First-principles data

DFT-r2SCAN gives Li₂MgAg (Fm3̄m, #225) a shear modulus G of 10 GPa and an elastic modulus (E) of 27 GPa. DFT-r2SCAN predicts that Ni₉In₇Ga₂ (P6̄2m, #189) has a shear modulus G of 58 GPa and an elastic modulus (E) of 151 GPa. r²SCAN+rVV10 predicts that IrPdIn2 (P4/mmm) has a shear modulus G of 62 GPa and an elastic modulus (E) of 167 GPa. DFT-PBEsol gives Zr₂H (Pn3̄m, #224) a shear modulus G of 27 GPa and an elastic modulus (E) of 74 GPa. r²SCAN+rVV10 predicts that HfSnSe4 (P2/c) has a shear modulus G of 19 GPa and an elastic modulus (E) of 47 GPa. DFT-r2SCAN predicts that Fe7TaO12 (C2/m) has a shear modulus G of 49 GPa and an elastic modulus (E) of 133 GPa. DFT-r2SCAN gives CsAg2TaTe4 (Ama2) a shear modulus G of 5 GPa and an elastic modulus (E) of 14 GPa. r²SCAN+rVV10 gives MgHg₂ZnSe₄ (I4̄2m, #121) a shear modulus G of 16 GPa and an elastic modulus (E) of 45 GPa. r²SCAN+rVV10 predicts that Fe2Se3S (P21) has a shear modulus G of 110 GPa and an elastic modulus (E) of 261 GPa. DFT-r2SCAN gives LaPdO₂ (P4/mmm, #123) a shear modulus G of 47 GPa and an elastic modulus (E) of 129 GPa. DFT-r2SCAN gives Li₂CuSi (F4̄3m, #216) a shear modulus G of 56 GPa and an elastic modulus (E) of 134 GPa. DFT-r2SCAN predicts that Ga₂AlN₃ (P3m1, #156) has a shear modulus G of 118 GPa and an elastic modulus (E) of 297 GPa. r²SCAN+U+rVV10 gives TmCuO₃ (Pnma, #62) a shear modulus G of 92 GPa and an elastic modulus (E) of 240 GPa. DFT-r2SCAN predicts that Ti₄Os₃ (R3̄, #148) has a shear modulus G of 119 GPa and an elastic modulus (E) of 305 GPa. r²SCAN+rVV10 gives NOF (Pnma) a shear modulus G of 6 GPa and an elastic modulus (E) of 15 GPa. DFT-r2SCAN gives ZnAl2Ge (P4/mmm) a shear modulus G of 15 GPa and an elastic modulus (E) of 43 GPa. DFT-r2SCAN predicts that Ruddlesden-Popper SrLa₂Al₂O₇ has a shear modulus G of 97 GPa and an elastic modulus (E) of 247 GPa. As measured, it has a shear modulus of 100 GPa (polycrystal, 88.1% dense, ultrasonic). DFT-r2SCAN gives Tm₂PdSi₃ (P6/mmm, #191) a shear modulus G of 69 GPa and an elastic modulus (E) of 172 GPa. DFT-PBEsol gives V₂Mo₂Fe₂Si₅ (Ibam, #72) a shear modulus G of 123 GPa and an elastic modulus (E) of 312 GPa. DFT-PBEsol predicts that CsPdTe (Pnma, #62) has a shear modulus G of 6 GPa and an elastic modulus (E) of 15 GPa. DFT-r2SCAN predicts that Mn₈FeGe₇N₁₆ (I4̄, #82) has a shear modulus G of 72 GPa and an elastic modulus (E) of 187 GPa. r²SCAN+U gives Mg₃CoO₄ (R3̄m, #166) a shear modulus G of 118 GPa and an elastic modulus (E) of 288 GPa. r²SCAN+rVV10 gives Au₂SbAsTe₂ (Cc, #9) a shear modulus G of 25 GPa and an elastic modulus (E) of 61 GPa. DFT-r2SCAN predicts that V₂Al₂C (R3̄m, #166) has a shear modulus G of 106 GPa and an elastic modulus (E) of 261 GPa.